Calculated properties

Within PBEsol, Au7Pd (Cmmm) (-2% uniaxial strain parallel to [100]) is found to have a cell volume per atom of 17 A^3/atom. rock-salt silver chloride (Fm-3m) ((110) in-plane biaxial strain of +1.5%) was studied in PBE, where its E(ε) − E(0) equals 0.916 meV/atom and its ⟨σ∥⟩ (tension positive) equals 0.500 GPa. ordered Ti0.5Zr0.5C (P4/mmm) (fixed TiTaC2 cell) was studied in revPBE, where its density of states N(E) averaged over approximately EF ± 0.2 eV equals 0.151 states/eV per atom, its average band velocity magnitude at EF equals 4.914 10⁵ m/s, its arithmetic mean of the Voigt and Reuss shear moduli equals 202.1 GPa, its Young's modulus (Voigt–Reuss–Hill average) equals 499.1 GPa, its C11 equals 570.6 GPa and its C12 equals 228.5 GPa. beta-bismuth niobate was studied in PBEsol, where its heat of formation equals -2.2 eV per atom. Experimentally, unstrained Li2O (antifluorite, Fm-3m) has a highest zone-centre phonon of 520 cm⁻¹ (powder, Raman spectroscopy). Li2O (Fm-3m) (+3.6% biaxial strain in the (110) plane, other dimensions held) was studied in PBEsol (remark: without LO-TO splitting), where its top zone-centre optical mode equals 520 1/cm. BeAuSb (P63mc) was studied in HSE03, where its calculated bandgap equals 0.0 eV. Within r²SCAN, PbCl2-type thorium disulfide (Pnma) (remark: without LO-TO splitting) is found to have a top zone-centre optical mode of 334 1/cm. Al3P2As (P3m1) was studied in PBEsol, where its C13 equals 43.68 GPa, its C33 equals 157.6 GPa and its C44 equals 38.34 GPa. SnPbC2 (P3m1) was studied in PET-MAD-S 1.6 (machine-learned potential), where its cell volume per atom equals 17 A^3/atom. Within PBE, Sn2Pb3Se2Te3 (I4mm) (-1.5% uniaxial strain parallel to [110]) is found to have a lattice constant a of 4.473 Å, a c-axis lattice parameter of 32.28 Å, a density of 7.199 g cm⁻³, a nearest-neighbor distance averaged over all atoms of 3.026 Å, a minimum first-shell distance around Sn of 3.034 Å and a longest Sn bond length in the first coordination shell of 3.401 Å. Within PBEsol, ordered Si0.5Sn0.5 (P3m1) is found to have a C33 of 120.7 GPa, a C44 of 27.70 GPa, a polycrystalline Poisson's ratio ν (Hill average) of 0.297, a Vickers hardness HV from an empirical formula of 4.062 GPa, a polycrystalline P-wave velocity of 4.521 km/s and a S-wave velocity of the polycrystalline material of 2.428 km/s. Within PBE, CrGaO3 (R3c) is found to have a directionally averaged hole effective mass (harmonic mean) of 2.999 m0 and a largest local spin magnetic moment μ_spin of 2.429 Bohr magnetons. A two-dimensional crystal of ordered Cd0.5Zn0.5Br2 was studied in PBE+D3, where its valence band maximum below the vacuum level equals 7.1 eV. Within PET-MAD-S 1.6 (machine-learned potential), TlKTe (Pnma) is found to have a heat of formation of -0.8 eV per atom. Within PBE+D3(BJ), ZrSn4S8Se2 (P3m1) is found to have a CBM effective mass of 0.58 m0. Within PBEsol, BaB2ZrO6 (R-3) ((0001) in-plane biaxial strain of -1%) is found to have a calculated lowest direct bandgap of 4.524 eV. Within PBE, tetragonal zirconia ((001) in-plane biaxial strain of +3%) is found to have an E(ε) − E(0) of 31.55 meV/atom and a ⟨σ∥⟩ (tension positive) of 14.29 GPa. Within r²SCAN, Al5NbTi2 (Pmm2) ((100) in-plane biaxial strain of -3%) is found to have a density of states N(E) averaged over approximately EF ± 0.2 eV of 0.413 states/eV per atom. Al2NP (P3m1) ((0001) in-plane biaxial strain of -4.5%) was studied in optB88-vdW, where its cell volume per atom equals 14 A^3/atom. Within PBE0@PBE, SnGe2Si3N8 (Pm) is found to have a calculated lowest direct bandgap of 4.778 eV. Ga3PAs2 (Cm) (Cm configuration, 50% heteroatomic pairs) was studied in PBE0@PBE, where its calculated bandgap equals 2.3 eV. Experimentally, TaN (phase not stated) has a formation enthalpy of -58.2 kcal/mol (298 K). theta-tantalum nitride was studied in PBE, where its heat of formation equals -1.2 eV per atom. Within r²SCAN, a two-dimensional crystal of ZrSSe is found to have an electron affinity (EA) of 5.3 eV. Within PBE, CuIn2Se3Br (P1) (+2% uniaxial strain along [100]) is found to have a CBM effective mass of 0.17 m0. L12 AuFe3 was studied in MACE-MPA-0 (machine-learned potential), where its lowest Γ-point phonon frequency excluding acoustic modes (imaginary reported as negative) equals 109.7 1/cm. LiSb2 (Cmcm) (-0.75% biaxial strain in the (100) plane) was studied in PET-OMat-S (machine-learned potential), where its cell volume per atom equals 25 A^3/atom. FeMgO2 (Pmmm) (under biaxial strain of +1% in the (001) plane, other dimensions fixed) was studied in PBE, where its largest local spin magnetic moment μ_spin equals 3.280 Bohr magnetons, its E(ε) − E(0) equals 2.093 meV/atom and its ⟨σ∥⟩ (tension positive) equals 3.404 GPa. Within r²SCAN, PbHfO3 (P4mm) (remark: doubtful: it includes the strain energy of another functional's geometry) is found to have an energy relative to the Pm-3m phase of -30.52 meV/atom. Within PBE, Mg2SrP2 (P-3m1) (fixed SrMg2As2 cell) (remark: without LO-TO splitting) is found to have a top zone-centre optical mode of 279 1/cm. GaSc3O6 (R3) (pressure: 8 GPa) was studied in LDA, where its calculated lowest direct bandgap equals 4.565 eV. CuNi2Co (I-4m2) was studied in PET-OMat-S (machine-learned potential), where its arithmetic mean of the Voigt and Reuss shear moduli equals 77.06 GPa, its Young's modulus (Voigt–Reuss–Hill average) equals 202.9 GPa, its C11 equals 243.3 GPa, its C12 equals 160.1 GPa, its C13 equals 152.7 GPa and its C33 equals 240.7 GPa. Sr2CsAsCl2 (P-6m2) was studied in PBEsol, where its CBM effective mass equals 0.26 m0.